Within rVV10, SnSTe (R-3m) (remark: without LO-TO splitting) is found to have a highest phonon wavenumber at q = 0 (without LO–TO splitting) of 264 cm-1.

Within MACE-MPA-0 (machine-learned potential), NiCu3In2 (P-3m1, no. 164) ((10-10) biaxial strain, ε = -1.2%) (remark: without LO-TO splitting) is found to have a highest phonon wavenumber at q = 0 (without LO–TO splitting) of 194 cm-1.

Within MACE-MPA-0 (machine-learned potential), Y5Ge2O12 (C2/m) is found to have a ΔHf of -3.07 eV/atom.

Ca2ZnO3 (Immm, no. 71) was studied in BEEF-vdW, where its electron effective mass m* equals 0.41 m_0.

Within HSE06 hybrid DFT, WRu3Ge4 (R3, no. 146) is found to have a K0 of 205 GPa.

MgGaAlSe2STe (P1) was studied in PET-OMAD-S+D3(BJ) (machine-learned potential), where its atomic volume equals 24.5 Å³ per atom.

Within r2SCAN meta-GGA, SrTa2O6 (C2/m, no. 12) is found to have a lowest Γ-point phonon frequency excluding acoustic modes (imaginary reported as negative) of 105.8 cm-1, an average ε∞ of 3.613 and a directionally averaged long-wavelength refractive index of 1.901.

Within r2SCAN meta-GGA, Ca2Al2S2Se3 (P-3m1, no. 164) is found to have a theoretical Eg (direct) of 1.759 eV.

Within r2SCAN meta-GGA, Ag3CuAl2 (P3m1, no. 156) is found to have a K0 of 106 GPa.

Within r2SCAN meta-GGA, NbTiSi (P-62m) is found to have a density ρ of 5.901 g/cc, an average nearest-neighbour interatomic distance of 2.579 Å, a unit-cell parameter a of 6.799 Å, a c-axis lattice parameter of 3.560 Å and a mean distance between the niobium site and the 11 closest atoms of 2.870 Å.

Within HISS, GeS2 (P3_121, no. 152) ((0001) biaxial strain, ε = -0.75%) is found to have a lowest Γ-point phonon frequency excluding acoustic modes (imaginary reported as negative) of 62.06 cm-1.

Within AM05, Sr2Ru4Si2AsP (Amm2, no. 38) (under uniaxial strain of -3% in the [010] direction, other dimensions fixed) is found to have a near-Fermi-level density of states (DOS, window half-width ≈ 0.2 eV) of 0.480 states/eV per atom, a strain energy Es of 14.77 meV/atom and an applied uniaxial stress (σ > 0 for tension) of -9.062 GPa.

Within TM, AgAlB4 (P6/mmm) is found to have a ΔHf of 0.11 eV/atom.

Sb2SSe2 (C2/m, no. 12) was studied in MS1 (remark: doubtful), where its direction-averaged hole mass mh (harmonic mean) equals 0.379 m_0.

CsKAg2ZrS4 (P2) (+2.4% biaxial strain in the (010) plane, other dimensions held) was studied in r2SCAN meta-GGA (remark: without LO-TO splitting), where its highest phonon wavenumber at q = 0 (without LO–TO splitting) equals 367 cm-1.

Within HSE06 hybrid DFT, stannite-type Cu2ZnSiTe4 ((100) biaxial strain, ε = -1.2%) is found to have a theoretical Eg (direct) of 1.125 eV. Measurements on unstrained Cu2ZnSiTe4 (tetragonal, I-42m) find a band gap of 1.47 eV.

In4AlP5 (Imm2, no. 44) (lattice parameters set to In4AlAs5 values) was studied in r2SCAN meta-GGA, where its average nearest-neighbour interatomic distance equals 2.562 Å and its mean distance between the phosphorus site and the 4 closest atoms equals 2.607 Å.

Ta2HfSi6 (C222, no. 21) was studied in TPSS, where its ΔHf equals -0.56 eV/atom.

Within r2SCAN meta-GGA, Sn7Ge (Cm, no. 8) (remark: without LO-TO splitting) is found to have a highest phonon wavenumber at q = 0 (without LO–TO splitting) of 211 cm-1.

Heusler MnPd2In (pressure: 5 GPa) was studied in r2SCAN meta-GGA, where its lowest Γ-point phonon frequency excluding acoustic modes (imaginary reported as negative) equals 126.2 cm-1.

cubic Cs2AgBiBr6 was studied in DFT (PBEsol), where its direction-averaged hole mass mh (harmonic mean) equals 0.347 m_0, its GH equals 9.59 GPa, its VRH Young's modulus equals 25.72 GPa, its elastic constant C11 equals 46.04 GPa and its elastic constant C12 equals 17.28 GPa. When it is measured, the Young's modulus is 22.6 GPa, the C11 is 44.5 GPa (by inelastic x-ray scattering, on a single crystal) and the C12 is 19.4 GPa (single crystal, 293 K, Brillouin light scattering).

Within DFT (PBEsol), In2GaP3 (I-4m2) (-2.25% biaxial strain in the (001) plane) is found to have a lowest Γ-point phonon frequency excluding acoustic modes (imaginary reported as negative) of 59.04 cm-1, a mean phonon thermal conductivity κph at a temperature of 300 K of 36.73 W/(m·K), a κL (⊥ c, 300 K) of 39.93 W/(m·K) and a κl,avg (300 K, no isotope scattering) of 37.58 W/(m·K).

chalcopyrite AgInS2 (I-42d) (+2% uniaxial strain along [100], other dimensions held) was studied in HSE06 hybrid DFT, where its lowest Γ-point phonon frequency excluding acoustic modes (imaginary reported as negative) equals 40.11 cm-1.

Within HSE06+BSE, MgCN2 (R-3m, no. 166) (uniaxially strained by -2% along [11-20]) is found to have a binding energy Eb of the lowest-energy direct exciton of 1.581 eV and a 589 nm refractive index with excitonic contributions included of 1.928.

Within r2SCAN meta-GGA, InAlGa2As4 (Amm2, no. 38) (remark: without LO-TO splitting) is found to have a highest phonon wavenumber at q = 0 (without LO–TO splitting) of 353 cm-1.

Within GFN1-xTB (tight binding), Sn3Si2Ge (Imm2, no. 44) is found to have a lowest Γ-point phonon frequency excluding acoustic modes (imaginary reported as negative) of 24.12 cm-1.

AlSbAs2 (Cm, no. 8) was studied in DFT (PBEsol), where its atomic volume equals 22.0 Å³ per atom.

Nb2RuNi (P4/mmm, no. 123) was studied in HSE06 hybrid DFT, where its atomic volume equals 14.7 Å³ per atom.

LaCuZnAl2 (I-4m2, no. 119) was studied in PET-MAD-S 1.6 (machine-learned potential), where its lowest Γ-point phonon frequency excluding acoustic modes (imaginary reported as negative) equals 43.09 cm-1.

Within r2SCAN meta-GGA, KMg4Sb3 (P4/mmm) is found to have a ΔHf of -0.60 eV/atom.

Within MACE-MPA-0 (machine-learned potential), ScSbSe (P4/nmm) (+3% uniaxial strain along [001]) is found to have a lowest Γ-point phonon frequency excluding acoustic modes (imaginary reported as negative) of 52.42 cm-1.

Ra3Sr2CaSe3Te3 (Cm) was studied in N12 (remark: doubtful), where its electron effective mass m* equals 0.41 m_0.